1. WMo₃ (Immm): SevenNet-l3i5 (machine-learned potential) mean atomic volume 16.0 Å3/atom
2. ZrW3O8 (P1): PET-MAD-S 1.6 (machine-learned potential) mean atomic volume 10.6 Å3/atom
3. Fe2IrPd5 (I4/mmm), at 8 GPa: MACE-MPA-0 (machine-learned potential) mean atomic volume 14.1 Å3/atom
4. Na₂TaNbO₆ (R3), +1% biaxial strain in the (0001) plane: GGA-PBEsol mean atomic volume 12.0 Å3/atom
5. Bi4P2Te5Se (P3m1), +1% biaxial strain in the (10-10) plane: GGA-PBEsol mean atomic volume 29.3 Å3/atom
6. ZnTe (zinc telluride) (P6₃mc), -0.75% uniaxial strain along [11-20]: GGA-PBEsol mean atomic volume 27.6 Å3/atom [lab value: unstrained ZnTe (F-43m): volume = 28.22 Å³/atom (diffraction)]
7. zinc-blende InP (F-43m), -1.5% uniaxial strain along [110]: GGA-PBEsol mean atomic volume 25.2 Å3/atom [lab value: unstrained InP (F-43m): volume = 25.27 Å³/atom (diffraction)]
8. InGa₄P₂Sb₃ (R3m): GGA-PBEsol mean atomic volume 26.2 Å3/atom
9. Ti₂Fe₄SnC (P4/mmm): PET-MAD-S 1.6 (machine-learned potential) mean atomic volume 11.7 Å3/atom
10. Li2MnN2 (P-3m1), -0.75% uniaxial strain along [1-100]: r²SCAN mean atomic volume 8.2 Å3/atom
11. Zn₂NiO₃ (P3̄m1), -3% biaxial strain in the (0001) plane: r²SCAN+rVV10 mean atomic volume 9.1 Å3/atom
12. LiMg2Ge (Fm-3m): r²SCAN mean atomic volume 18.7 Å3/atom